Calculated properties

- γ-Fe2O4Si: r2SCAN+U formation energy per atom -2.2 eV atom⁻¹ [lab value: formation enthalpy -1472 kJ/mol (298.15 K)]
- H6Ni2ScV (space group Amm2, no. 38): r2SCAN meta-GGA formation energy per atom -0.3 eV atom⁻¹
- Ge4Ir4Na3 (space group I-43m, no. 217): r2SCAN meta-GGA formation energy per atom -0.4 eV atom⁻¹
- Se2W (space group R3m, no. 160): DFT (PBE) formation energy per atom -0.6 eV atom⁻¹ [lab value: Se2W (P63/mmc): formation enthalpy -190 kJ/mol (at 298 K)]
- AgAuCs2F6 (space group P4/mmm, no. 123): r2SCAN+rVV10 formation energy per atom -2.0 eV atom⁻¹
- S3Sc2 (space group R3, no. 146), spin-paired calculation: r2SCAN meta-GGA formation energy per atom -2.1 eV atom⁻¹ [lab value: S3Sc2 (Fddd): formation enthalpy -1171.5 kJ/mol (298 K)]
- Al3Ni2Sc3Zn (space group P-62m, no. 189): r2SCAN meta-GGA formation energy per atom -0.5 eV atom⁻¹
- LiCaAlF6 (space group P42nm): HSE06 hybrid DFT formation energy per atom -3.7 eV atom⁻¹
- Fe3Li4NiO8 (space group Cm, no. 8): r2SCAN+U formation energy per atom -1.8 eV atom⁻¹
- Ta4Ir3Pd (space group P4/mmm): r2SCAN meta-GGA formation energy per atom -0.6 eV atom⁻¹
- MnOF (space group P21/c): r2SCAN+U formation energy per atom -2.3 eV atom⁻¹
- BiTe2Tl (space group R-3m, no. 166): r2SCAN meta-GGA formation energy per atom -0.4 eV atom⁻¹